Calculated properties

Compound & Space group & System & Functional & Remark & Result & experiment \\
\hline
H4MnPO5F & #2 & - & LDA+U & - & largest spin moment on one atom 4.659 μB & - \\
K4IrO4 & #12 & - & GAM & - & largest spin moment on one atom 1.616 μB & - \\
K2MnH6 & #225 & - & DD-r2SCANH & - & largest spin moment on one atom 3.392 μB & - \\
Fe & Fm-3m & (111) surface, 9.8 Å film & rMS-RPBEl & doubtful & largest spin moment on one atom 2.883 μB & - \\
MgMnSTe & #26 & - & PBEsol & - & largest spin moment on one atom 4.252 μB & - \\
gadolinium aluminate perovskite & #62 & - & TASK & - & largest spin moment on one atom 6.750 μB & ordered moment = 6.1 μB (for Gd, below 0.83 of the Néel temperature, neutron diffraction) \\
Ruddlesden-Popper SrGd2Al2O7 & - & v_Al⁰ defect, 48-atom host supercell & r2SCAN & doubtful & largest spin moment on one atom 6.927 μB & - \\
(010) K2AuCoO4 surface & #38 & 8.8 Å slab & PBEsol & - & largest spin moment on one atom 1.509 μB & - \\
(100) gadolinium ditelluride surface & #129 & 4.4 Å slab & r2SCAN & - & largest spin moment on one atom 6.794 μB & - \\
UTi2O6 & C2/m & (110) surface, 6.8 Å film & PBEsol+SOC & - & largest spin moment on one atom 1.416 μB; largest orbital moment on one atom, in size 2.444 μB & - \\
Cu3Nb2O8 & #2 & Sc_Cu defect (site 2 of 2), with 16.7% scandium & r2SCAN & not the ground state & largest spin moment on one atom 0.657 μB & - \\
(100) RbK2OsO4 surface & #119 & 12.7 Å slab & r2SCAN & - & largest spin moment on one atom 0.451 μB & - \\
Nb2VO6 & #12 & - & r2SCAN & - & largest spin moment on one atom 2.579 μB & - \\
manganese(II) nitride & #139 & - & HSE06 & - & largest spin moment on one atom 3.491 μB & ordered moment = 3.4 μB (for Mn, 11 K, neutron powder diffraction) \\
Mg2PbMnO6 & #146 & - & MS-PBEl & - & largest spin moment on one atom 2.764 μB & - \\
Sr3CoPtO6 & #167 & - & r2SCAN+rVV10 & - & largest spin moment on one atom 2.606 μB & - \\